Simulation summary

Formula; Space group; Case; observed; Method; Remark; Result
galena (PbS); Fm-3m; -; band gap 0.41 eV (powder, diffuse reflectance); GW (G0W0@LDA); -; calculated band gap 0.87 eV
tetragonal MgLaScO4; I4mm; -; -; DFT-PBEsol; -; cell volume per atom 12.1 Å^3/atom
rhombohedral ordered In0.8Ga0.2As; R3m; -; -; MACE-MPA-0 (machine-learned potential); -; lowest Γ-point phonon frequency excluding acoustic modes (imaginary reported as negative) 31.09 cm⁻¹
orthorhombic CuBiOCl2; Cmcm; -; -; DFT-HSE06; -; calculated band gap 1.58 eV
tetragonal Pb3Ti2SnO9; P4/mmm; -; -; DFT-PBEsol; -; electron band mass 0.69 m_0
monoclinic Co2PtNiSi4; Pm; -1% biaxial strain in the (001) plane; -; MACE-MPA-0 (machine-learned potential); -; "strain energy Es 2.252 meV atom⁻¹; mean in-plane normal stress in the tension-positive convention -2.870 GPa"
monoclinic Ag4PdNiSn2; Pm; +3% biaxial strain in the (001) plane; -; DFT-PBEsol; -; cell volume per atom 17.0 Å^3/atom
hexagonal CuPt; P-6m2; -; -; DFT-PBE; -; cell volume per atom 14.1 Å^3/atom
Ge2InGaTe5; R3m; -; -; DFT (LDA); without LO-TO splitting; highest optical phonon frequency at Γ 197 cm⁻¹
Ta5Ge3; I4/mcm; +1.5% biaxial strain in the (001) plane; -; DFT-PBE; -; cell volume per atom 17.1 Å^3/atom
NaTl-type LiCd; Fd-3m; -; -; DFT-PBEsol; -; cell volume per atom 17.9 Å^3/atom
tetragonal ordered InP0.5As0.5; P-4m2; at 1 GPa; -; SevenNet-l3i5 (machine-learned potential); without LO-TO splitting; highest optical phonon frequency at Γ 315 cm⁻¹
monoclinic SnSi5; P21/m; +1% biaxial strain in the (001) plane; -; HSE03; -; calculated band gap 0.71 eV
ordered In0.5Ga0.5Se; -; 2D form, +0.75% biaxial strain in its plane; -; DFT-PBEsol; doubtful; electron affinity (EA) 4.49 eV
1T-HfSe2; P-3m1; -; -; PET-MAD-S 1.6+D3(BJ) (machine-learned potential); -; lowest Γ-point phonon frequency excluding acoustic modes (imaginary reported as negative) 111.9 cm⁻¹
SrAl2ZrO6; I-42m; -; -; DFT-PBEsol; -; calculated band gap 2.85 eV
trigonal Ta2Mo2Se7Te; P3m1; -; -; PBE+D3(BJ); without LO-TO splitting; highest optical phonon frequency at Γ 336 cm⁻¹
orthorhombic HfVRe; Imma; -; -; DFT-PBE; doubtful: it includes the strain energy of another functional's geometry; formation enthalpy -0.41 eV atom⁻¹
monoclinic In7P5As2; C2; C2 order with 43% unlike pairs; -; PET-OMAD-S (machine-learned potential); -; total energy with respect to the C2 configuration with 48% unlike-atom pairs -0.029 meV atom⁻¹
ThBiTe; P4/nmm; -; -; DFT-PBEsol; -; "density of states within about 0.2 eV of the Fermi energy 0.478 states/eV per atom; G_Hill 30.42 GPa; Hill Young's modulus EH 80.29 GPa; C11 105.1 GPa; C12 80.07 GPa; C13 43.57 GPa"
orthorhombic Mg6CdZnSe8; Cmmm; -; -; DFT-r2SCAN; -; electron band mass 0.27 m_0
cubic perovskite BaFeO3; -; -; -; DFT-PBEsol; -; "density of states within about 0.2 eV of the Fermi energy 0.233 states/eV per atom; spin polarisation in the vicinity of the Fermi level -23.38 %; G_Hill 98.52 GPa; Hill Young's modulus EH 244.0 GPa; C11 254.6 GPa; C12 105.9 GPa"
cubic ordered SnSe0.75S0.25; Pm-3m; -; SnSe0.75S0.25 (alloy, Pnma): band gap 0.94 eV (300 K); GW (G0W0@PBEsol); doubtful: the gap is so narrow that the bands may be crossed or inverted; calculated smallest valence-to-conduction band gap at the same k-point 0.092 eV
hexagonal TiO2; P6222; -; "TiO2 (P42/mnm): electronic permittivity 6.34 (average over crystal directions); TiO2 (phase not stated): refractive index 2.7; TiO2 (rutile, P42/mnm): size of the birefringence 0.279 (single crystal, at 650 nm)"; DFT-PBE; -; "average ε∞ 3.657; orientationally averaged refractive index in the long-wavelength limit 1.912; birefringence Δn (ne − no) 0.036"